CrAu4 (space group I4/m), magnetic configuration: parallel by LDA (VWN) => DOS near EF (about ±0.4 eV) 0.645 states/eV per atom, spin polarisation of the electronic states near the Fermi level 49.85 %, largest atomic spin magnetic moment 3.346 μ_B [expt.: CrAu4 (Au4X structure, I4/m): ordered moment 3.2 μB (for Cr, literature magnetic measurement)]
YCr2Ge2 (space group I4/mmm) by AM05 (remark: doubtful: it includes the strain energy of another functional's geometry) => heat of formation -0.3 eV per atom